DFT results

Within GGA-PBEsol, aluminum arsenate (I-4) (-1.6% biaxial strain in the (001) plane) is found to have a volume of 16 Å3/atom. Measurements on unstrained AlAsO4 (P3121) find a volume of 13.66 Å³/atom (diffraction).
BaAlBO3F2 (P-62c) (+0.75% uniaxial strain along [0001]) was studied in GGA-PBEsol, where its volume equals 12 Å3/atom. As measured, unstrained BaAlBO3F2 (P63/m) has a volume of 12.12 Å³/atom (diffraction).
cubic lanthanum oxide was studied in r²SCAN, where its volume equals 18 Å3/atom. As measured, it has a volume of 18.62 Å³/atom (diffraction).
Within MACE-MPA-0+D3(BJ) (machine-learned potential), Ge3Si3N8 (C2) (-1% biaxial strain in the (100) plane) is found to have a volume of 10 Å3/atom.
iron selenide (Cmme) was studied in rev-vdW-DF2, where its volume equals 18 Å3/atom. In experiments on FeSe (P4/nmm), the volume is 19.66 Å³/atom (295 K, diffraction).
Li4NbCu3O8 (C2/m) was studied in MACE-MPA-0 (machine-learned potential), where its volume equals 10 Å3/atom.
Within GGA-PBEsol, niobium phosphide (P-6m2) (+0.75% biaxial strain in the (0001) plane) is found to have a volume of 16 Å3/atom.
tetradymite-type Sb2SeTe2 (R-3m) (-1.6% biaxial strain in the (0001) plane) was studied in r2SCAN+D3(BJ), where its volume equals 30 Å3/atom. Measurements on unstrained Sb2SeTe2 (R-3m) find a volume of 30.32 Å³/atom (302 K, diffraction).
Within PW91, RuCuAl4 (P4/nmm) (+2% biaxial strain in the (001) plane) is found to have a volume of 17 Å3/atom.
Within rigid-ion Morse (force field), Sr2ZrSnO6 (I4/m) is found to have a volume of 14 Å3/atom.
SiGe3 (P3m1) was studied in GGA-PBEsol, where its volume equals 22 Å3/atom.
Hf2Au3Ga3 (Amm2) (-0.8% uniaxial strain along [001]) was studied in GGA-PBEsol, where its volume equals 17 Å3/atom.
Within GFN1-xTB (tight binding), cubic aluminum phosphide (-0.75% uniaxial strain along [001]) is found to have a volume of 21 Å3/atom.
TiCrN2 (P3m1) (-0.75% uniaxial strain along [0001]) was studied in GGA-PBE, where its volume equals 11 Å3/atom.
Si2CGe (P3m1) (+1% biaxial strain in the (0001) plane) was studied in PET-OMAD-S (machine-learned potential), where its volume equals 16 Å3/atom.
Within GFN1-xTB (tight binding), PtCoNi2Si4 (Pm) (-1.6% uniaxial strain along [010]) (remark: doubtful: it relaxed to a cell whose proportions differ from the given one's by over 8%) is found to have a volume of 14 Å3/atom.
Within GGA-PBE, Sc4AlN5 (R-3m) (-1% uniaxial strain along [11-20]) is found to have a volume of 11 Å3/atom.
Within GGA-PBE, corundum-type indium sulfide is found to have a volume of 23 Å3/atom. In the lab, it shows a volume of 21.83 Å³/atom (diffraction).
Within MEAM (force field), Fe2Co (R32) (-2.25% biaxial strain in the (0001) plane) is found to have a volume of 11 Å3/atom.
ZrTa3Nb4N8 (P3m1) was studied in PET-OMAD-S (machine-learned potential), where its volume equals 11 Å3/atom.
Mg2AsI (R3m) (+1.5% uniaxial strain along [11-20]) was studied in GGA-PBEsol, where its volume equals 31 Å3/atom.
Within LDA, Al2NAs (Pmn21) is found to have a volume of 15 Å3/atom.
Within AM05, NbAs (I41md) is found to have a volume of 17 Å3/atom. Measurements on it find a volume of 17.39 Å³/atom (diffraction).
Within GGA-PBEsol, ScBP2 (Amm2) is found to have a volume of 15 Å3/atom.
magnesium oxide (Fm-3m) (-1.2% biaxial strain in the (001) plane) was studied in rigid-ion Morse (force field), where its volume equals 9 Å3/atom. As measured, unstrained MgO (Fm-3m) has a volume of 9.34 Å³/atom (296 K, diffraction).
V2WTa (Fm-3m) was studied in GGA-PBE, where its volume equals 15 Å3/atom.
CoPdNi2Si8 (Cm) was studied in GGA-PBEsol, where its volume equals 13 Å3/atom.
Within r²SCAN, titanium trialuminide (Pmm2) is found to have a volume of 16 Å3/atom.
Nb6RhPt (P4/mmm) was studied in PET-MAD-S 1.6 (machine-learned potential), where its volume equals 17 Å3/atom.
L12 Fe3Ni was studied in r²SCAN (remark: doubtful), where its volume equals 12 Å3/atom.
Within AM05, face-centered cubic copper is found to have a volume of 11 Å3/atom. Experimentally, it has a volume of 11.81 Å³/atom (diffraction).
TaVCo4 (F-43m) was studied in GGA-PBEsol, where its volume equals 12 Å3/atom.